Simulation summary

Task: estimate the r2SCAN+rVV10 result for Rb₂RuTaO₆ (No. 74).
Answer: volume 14.7 Å³/atom

Task: estimate the DFT-PBE result for orthorhombic TiPd martensite.
Answer: volume 15.7 Å³/atom
Experimentally, TiPd (Pm-3m) has a volume of 16.08 Å³/atom (diffraction).

Task: estimate the r2SCAN+rVV10 result for CuGaBr₄ (No. 112).
Answer: volume 27.9 Å³/atom

Q: What does r2SCAN+D4 give for AlH2Cl (C2/m)?
A: The volume is 20.9 Å³/atom.

Q: What does r2SCAN+rVV10 give for K₂Mo₅O₁₅ (No. 11)?
A: The volume is 13.7 Å³/atom.

Q: What does r2SCAN+rVV10 give for vacancy-ordered double perovskite Rb₂TeI₆ (No. 128)?
A: The volume is 42.6 Å³/atom.

Q: What does r2SCAN+rVV10 give for Tl₂CaGeTe₄ (No. 121)?
A: The volume is 32.6 Å³/atom.

Task: estimate the DFT (r2SCAN) result for LaOsPH (No. 129).
Answer: volume 16.6 Å³/atom

Task: estimate the DFT (r2SCAN) result for Ca₃PtSi₅ (No. 189).
Answer: volume 20.6 Å³/atom

Task: estimate the DFT-PBE result for NiMnSb₂O₆ (No. 146).
Answer: volume 12.2 Å³/atom

Task: estimate the DFT (r2SCAN) result for U₂B₂N (No. 187).
Answer: volume 12.4 Å³/atom

Task: estimate the r2SCAN+rVV10 result for AcICl₃ (No. 11).
Answer: volume 32.4 Å³/atom

Q: What does DFT (r2SCAN) give for CsGdPt₆Be₂ (No. 191)?
A: The volume is 22.0 Å³/atom.

Q: What does DFT (r2SCAN) give for Mn₄AuAl (No. 123)?
A: The volume is 15.1 Å³/atom.

Task: estimate the r2SCAN+U result for CsMnCl₃ (No. 166).
Answer: volume 28.5 Å³/atom
As measured, CsMnCl3 (R-3m) has a volume of 27.94 Å³/atom (diffraction).

Q: What does DFT (r2SCAN) give for Ba₂TiO₃(TeO₃) (No. 146)?
A: The volume is 15.2 Å³/atom.